First-principles data

Ca2ScAgS4 (P2/m) by HSE03 -> calculated E_g^dir 1.928 eV
trigonal Pb2CdBeS4 (P3m1) by DFT-HSE06 -> calculated E_g^dir 1.642 eV, harmonic average of the effective mass of holes over crystal directions 1.229 m_0
triclinic C28H30O2S2 (P-1) by DFT (LDA) -> calculated E_g^dir 0.754 eV
tetragonal NaLiZnTe2 (I-4m2) by EV93 -> calculated E_g^dir 1.825 eV
C6Cl4O2 (P21/c) by DD-PBE0 -> calculated E_g^dir 3.778 eV
thortveitite-type In2Ge2O7, under biaxial strain of -2.4% in the (100) plane by PBE0-1/3 -> calculated E_g^dir 5.588 eV; vs expt.: unstrained In2Ge2O7 (C2/m): band gap 4.43 eV
triclinic AlBrF (P-1) by evGW0@PBEsol -> calculated E_g^dir 5.522 eV
triclinic C2H14F4O5SeZr (P-1) by HSE06+D3(BJ) -> calculated E_g^dir 6.445 eV
tetragonal LiAgB2S4 (I-4) by DFT-HSE06 -> calculated E_g^dir 3.471 eV, harmonic average of the effective mass of holes over crystal directions 1.020 m_0
orthorhombic LaCu2BiO2S2 (Cmm2) by DFT-HSE06 -> calculated E_g^dir 2.275 eV, median optical transition energy E_med 6.517 eV
tetragonal ordered Ge0.5Si2.5N4 (I-4) by evGW0@r2SCAN -> calculated E_g^dir 6.074 eV
tetragonal Ca2Cu2ZnO2S2 (I4/mmm), under biaxial strain of -1.5% in the (100) plane by WC -> calculated E_g^dir 1.417 eV
rhombohedral AgGaSTe (R3m) by HSE06+D3(BJ) -> calculated E_g^dir 1.060 eV
tetragonal MgGeO3 (P4mm) by HSE06@PBE -> calculated E_g^dir 4.339 eV; vs expt.: MgGeO3 (Pbca): optical gap 5.68 eV (polycrystal, 295 K, diffuse reflectance)
C18H12Br4 (P-1), +1.2% biaxial strain in the (001) plane by M06-HF -> calculated E_g^dir 6.774 eV
cubic RbVN2 (Fd-3m) by DFT-PBEsol -> calculated E_g^dir 0.575 eV
cubic SrTiO3 (Pm-3m), under +4.5% shear between [001] and [110] by SOGGA11-X -> calculated E_g^dir 5.638 eV, median optical transition energy E_med 10.71 eV; vs expt.: unstrained SrTiO3 (Pm-3m): smallest direct gap 3.74 eV (photoelectrolysis quantum efficiency)
rhombohedral Na3Ag3As2 (R-3m) by DFT-PBEsol (remark: doubtful: the gap is so narrow that the bands may be crossed or inverted) -> calculated E_g^dir 0.405 eV
C14H14Cl2N2OZn (P-1), at 3 GPa by HSE06+D3(BJ) -> calculated E_g^dir 2.612 eV
orthorhombic HfSnO4 (Pmn21), uniaxial strain ε = +2% along [001] by AM05 -> calculated E_g^dir 2.325 eV
trigonal Ge2Sn4Se5Te (P3m1) by v2-sregTM -> calculated E_g^dir 0.357 eV
Ne (Fm-3m) by HISS -> calculated E_g^dir 15.99 eV; vs expt.: Ne (Fm-3m): band gap 21.58 eV (at an unstated temperature, by optical transmission, on a film)
triclinic Li2BeSiTe4 (P1), under biaxial strain of +1.5% in the (001) plane by sX-LDA -> calculated E_g^dir 0.966 eV
monoclinic ordered RbNaAuSb0.5P0.5 (Pm) by B1WC -> calculated E_g^dir 1.504 eV, median optical transition energy E_med 3.581 eV